Simulation summary

Q: What does DFT-LDA give for a Zn-on-Ga substitution in tetragonal In-Ga-Bi compound InGaBi2 [P-4m2] (25% Zn substitution)?
A: The density of states within about 0.4 eV of the Fermi level is 0.379 states/eV per atom.

Q: What does GGA-PBE give for the (101) surface plane of D0c AlPt3 (8.9 Å thick) (remark: doubtful: it includes the strain energy of another functional's geometry)?
A: The surface energy is 1.64 J/m².

Q: What does HSE give for a (110) film of HgSe (about 9 Å thick)?
A: The calculated band gap is 1.28 eV.

Q: What does DFT-LDA give for an As-on-Te substitution in hexagonal Mo2S3Te [P-6m2] (1 in every 6 substituted) (remark: doubtful: it includes the strain energy of another functional's geometry)?
A: The substitution energy is -0.18 eV.

Q: What does WC give for a neutral missing Si atom (site 1 of 2) in tetragonal HfO8Si2Zr [I-4m2] (36-atom cell, μ_i = μ_i(pure element)) (remark: doubtful: it includes the strain energy of another functional's geometry)?
A: The formation energy is 14.81 eV.

Task: estimate the SevenNet-l3i5+D3(BJ) (machine-learned potential) result for a neutral missing Zr atom in t-zirconia (supercell size: 48 atoms, chemical potential limit: Zr-rich).
Answer: formation energy 16.34 eV

Task: estimate the mBJ result for tetragonal ClCs4F2I [P4/m] (remark: doubtful).
Answer: hole mass (harmonic mean over directions) 1.091 m_e

Task: estimate the MACE-MPA-0 (machine-learned potential) result for PdNiGeSi [Pmm2].
Answer: lowest optical phonon at the zone centre (negative if imaginary) 79.88 cm⁻¹

Task: estimate the DFT-LDA result for the (0001) surface plane of rhombohedral tin germanide SnGe [R-3m] (14.1-Å-thick slab passivated with hydrogen).
Answer: work function 4.57 eV

Task: estimate the GGA-PBE result for the (100) surface of BaBiO2Cl [Cmcm] (8.7 Å film).
Answer: electron affinity 3.09 eV

Task: estimate the rev-vdW-DF2 result for a two-dimensional crystal of 1T-titanium diselenide (4L).
Answer: calculated band gap 0.00 eV
Experiment gives TiSe2 (normal phase, 2 trilayers, P-3m1) a band gap of 0.05 eV (few layers, film, 2 layers, 300 K, ARPES lineshape fitting).

Q: What does r²SCAN give for a neutral missing La atom (site 2 of 3) in rhombohedral La-Y compound LaY [R3m] (supercell size: 24 atoms, chemical potential limit: Y-rich)?
A: The formation energy is 2.05 eV.

Q: What does PBE+D3(BJ) give for Te substituting for I (site 3 of 6) in CuI [P3m1] (5.56% Te) (remark: doubtful: the moment doesn't fit the electron count, so bands are partly filled on this k-mesh)?
A: The calculated widest gap near the Fermi level is 1.321 eV and the calculated gap between filled and empty levels is 0.000 eV.
As measured, undoped CuI (zincblende, F-43m) has a band gap of 3.12 eV (direct, T up to about 10 K).

Q: What does SevenNet-l3i5 (machine-learned potential) give for a neutral missing La atom in tetragonal lanthanum yttrium copper antimonide LaYCu2Sb4 [P4mm] (32-atom cell, μ_i = μ_i(pure element))?
A: The formation energy is 3.76 eV.

Task: estimate the DFT-LDA result for orthorhombic Al4P3Sb [Pmm2].
Answer: formation energy -0.46 eV per atom

Task: estimate the PBE+D3(BJ) result for 1T-TaS2 [P-3m1].
Answer: volume 18.5 Å³ per atom
Experiment gives TaS2 (Fmm2) a volume of 35.06 Å³/atom (diffraction).